Computed values

r²SCAN+rVV10 gives Cu5AlO3S [Cmc21] (no spin) a theoretical band gap of 0.78 eV. r²SCAN+U predicts that Fe2O(AsO4) [C2/c] has a shear modulus of 50 GPa and a Young's modulus of 131 GPa. r²SCAN predicts that the Mn11W3N14 (100) surface [C2] has a surface energy of 1.98 J/m2. r²SCAN gives KLi6Ni2N3 [P-3m1] a formation energy of -0.33 eV/atom. r²SCAN predicts that Ni9Sn [P-3m1] has a formation energy of 0.00 eV/atom. r²SCAN predicts that Fe2CoBe [F-43m] has a theoretical band gap of 0.00 eV. HSE06 gives La3YO6 [C2/m] a theoretical least direct gap of 5.21 eV and a theoretical band gap with spin-orbit coupling of 5.02 eV. r²SCAN gives Cr3Ni3Pd [Cmcm] (no spin) a formation energy of 0.24 eV/atom. r²SCAN predicts that the (101) surface of Cs4TeS [P4/mmm] has a surface energy of 0.13 J/m2. r²SCAN+U predicts that Ni2NbO5 [P1] has a theoretical band gap of 0.40 eV. r²SCAN predicts that Ga3AlO6 [P21/c] has a volume of 10.2 Å³/atom. r²SCANh predicts that Mg3Mo2H18 [P-3] has a theoretical least direct gap of 5.09 eV, a density of 2.55 g/cm³ and an energy above competing phases of -25 meV/atom. r²SCAN predicts that Y2Zn2O5 [Pc] has a volume of 13.2 Å³/atom. r²SCAN predicts that HfTi2N4 [Pnma] has a volume of 10.2 Å³/atom. r²SCAN+rVV10 gives W7Se10S12 [P1] a formation energy of -0.60 eV/atom. r²SCAN+rVV10 gives K3Ag3P2 [R-3m] a formation energy of -0.39 eV/atom. PBEsol+DMFT at 600 K with a fixed double counting predicts that Ti6Ge5 [Ibam] has a magnetic ions' share of the states at the poorer edge of the gap by DMFT, taken as 0 if there is no gap or a wide band sets it of 0.00 %. HSE06 gives LaBiOSeS [P4/nmm] a theoretical band gap of 1.06 eV. When it is measured, the band gap is 0.5 eV (polycrystal, diffuse reflectance). r²SCAN predicts that HfIrBe4 [F-43m] has a volume of 10.8 Å³/atom. r²SCAN predicts that Mg4SnB2 [Cm] has an energy above competing phases of 54 meV/atom and a states at Fermi level of 0.30 per eV per atom. r²SCAN gives CdFe2Te4 [I-42m] a density of 5.58 g/cm³, an energy above competing phases of 95 meV/atom and a cohesive energy of 2.93 eV/atom. r²SCAN+rVV10 gives RhVS3 [Pnma] a density of 5.00 g/cm³, an energy above competing phases of 91 meV/atom and a cohesive energy of 4.86 eV/atom. HSE06 predicts that Na5Cd2InZr2O10 [C2] has a magnetic moment of 0.00 μB/atom. r²SCAN+rVV10 predicts that MgZnNiPtS4 [P42mc] has a density of 5.08 g/cm³, an energy above competing phases of 127 meV/atom and a cohesive energy of 4.15 eV/atom. r²SCAN+U predicts that NiCoScF7 [Cc] has a formation energy of -3.08 eV/atom. r²SCAN predicts that Y3InN4 [P2/m] has a magnetic moment of 0.00 μB/atom. r²SCANh gives YCoHfN3 [R3m] a volume of 12.6 Å³/atom. r²SCAN gives In2Ga3N5 [Pna21] a magnetic moment of 0.00 μB/atom. r²SCAN+rVV10 predicts that NaAuTe [P63/mmc] has a magnetic moment of 0.00 μB/atom. r²SCAN predicts that Pt2Ga3Si [Pn-3m] has a shear modulus of 23 GPa and a Young's modulus of 66 GPa. r²SCAN+U gives BaNi2TiO6 [P1] a formation energy of -2.15 eV/atom. r²SCAN gives HfMo2O6 [P21/c] a density of 7.49 g/cm³, a cohesive energy of 6.49 eV/atom and a states at Fermi level of 0.138 per eV per atom.